DFT (LDA) run on tetragonal ordered Sn0.5Ge0.5Se (space group P4/mmm) finished: average volume per atom = 23.4 Å^3/atom
DFT-PBEsol run on tetragonal Ti2ZrN2O (space group I4mm), (100)-plane biaxial strain: +1% finished: average volume per atom = 10.4 Å^3/atom
DFT-PBE run on rhombohedral In2CTe (space group R3m) finished: average volume per atom = 25.7 Å^3/atom
rVV10 run on hexagonal Mo2WNbS8 (space group P-6m2) finished: average volume per atom = 18.9 Å^3/atom
MACE-MPA-0 (machine-learned potential) run on orthorhombic Ni2CoSi6 (space group Immm), (001)-plane biaxial strain: -0.8% finished: average volume per atom = 13.1 Å^3/atom
PET-OMat-S (machine-learned potential) run on CaCu5-type Co5La, -1.5% [1-100] uniaxial strain finished: average volume per atom = 14.4 Å^3/atom [expt.: unstrained Co5La (P6/mmm): volume 14.96 Å³/atom (diffraction)]
vdW-DF-cx run on trigonal WSSe (space group P-3m1) finished: average volume per atom = 19.3 Å^3/atom
DFT-r2SCAN run on In2PSb (space group R3m) finished: average volume per atom = 30.3 Å^3/atom
DFT-PBEsol run on hexagonal Zr5TiN6 (space group P-6m2) finished: average volume per atom = 11.4 Å^3/atom
DFT-r2SCAN run on monoclinic Ga3As2Sb (space group Pm) finished: average volume per atom = 24.7 Å^3/atom
PET-OMAD-S (machine-learned potential) run on TaW2CN2 (space group P-6m2) finished: average volume per atom = 10.3 Å^3/atom
DFT-PBEsol run on CuPt-ordered InSb0.5As0.5 (space group R3m), (0001)-plane biaxial strain: -1.2% finished: average volume per atom = 30.9 Å^3/atom
DFT (LDA) run on monoclinic SnGaYMgN4 (space group Pm) finished: average volume per atom = 13.9 Å^3/atom
DFT-PBEsol run on tetragonal MnCuSb (space group I-4m2), (110)-plane biaxial strain: +0.75% finished: average volume per atom = 17.9 Å^3/atom
DFT-PBE run on W2AuAl5 (space group P4/mmm), +1.5% biaxial strain in the (001) plane finished: average volume per atom = 16.1 Å^3/atom
MACE-MPA-0 (machine-learned potential) run on monoclinic ordered In0.5Al1.5O3 (space group Cm), (010)-plane biaxial strain: +2.4% finished: average volume per atom = 11.3 Å^3/atom